{"compound": "cubic Pt₃Ho", "space_group": "#221", "method": "r²SCAN", "volumetric mass density [g/cm^3]": 18.40, "E_compound − E_competing phases [meV per atom]": -108, "density of states at the Fermi energy [per eV per atom]": 0.72}
{"compound": "triclinic W₂Cs₂O₇", "space_group": "#2", "method": "r2SCAN+U+rVV10", "volumetric mass density [g/cm^3]": 6.67, "E_compound − E_competing phases [meV per atom]": 8}
{"compound": "monoclinic W₂Rb₃O₈", "space_group": "#12", "method": "r²SCAN", "volumetric mass density [g/cm^3]": 5.04, "E_compound − E_competing phases [meV per atom]": 99, "energy of cohesion [eV per atom]": 5.33}
{"compound": "(10-1)-oriented monoclinic Sn₂LiNaN₂ surface", "space_group": "#8", "method": "r2SCAN+rVV10", "remark": "may be polar", "specific surface energy [J/m^2]": 0.9}
{"compound": "hexagonal MoCoN₂", "space_group": "#194", "method": "r²SCAN", "enthalpy of formation [eV per atom]": -0.4}
{"compound": "cubic Ta₃Ir₄HfBa₈O₂₄", "space_group": "#221", "method": "r²SCAN", "total magnetic moment per atom [μB per atom]": 0.0}
{"compound": "CuAu-I ordered InGaAs2", "space_group": "P-4m2", "method": "HSE06", "computed Eg (direct) [eV]": 0.71, "lab value": "Ga0.5In0.5As (alloy, F-43m): band gap 0.75 eV"}
{"compound": "hexagonal Si₃N₄", "space_group": "#176", "method": "r²SCAN", "mean atomic volume [A^3/atom]": 11, "lab value": "Si3N4 (P63): volume 10.39 Å³/atom (150 K, diffraction)"}
{"compound": "tetragonal Hg₂Rh₄Fe₂ScH", "space_group": "#139", "method": "r²SCAN", "volumetric mass density [g/cm^3]": 11.02, "energy of cohesion [eV per atom]": 4.14, "density of states at the Fermi energy [per eV per atom]": 0.239}
{"compound": "MoCo2Zn", "space_group": "Fm-3m", "method": "r²SCAN", "enthalpy of formation [eV per atom]": 0.0}
{"compound": "monoclinic AlBeMgF₇", "space_group": "#14", "method": "HSE06", "mean atomic volume [A^3/atom]": 16}
{"compound": "Pt2RhO6", "space_group": "P42/mnm", "system": "(111) surface", "method": "r²SCAN", "specific surface energy [J/m^2]": 1.8}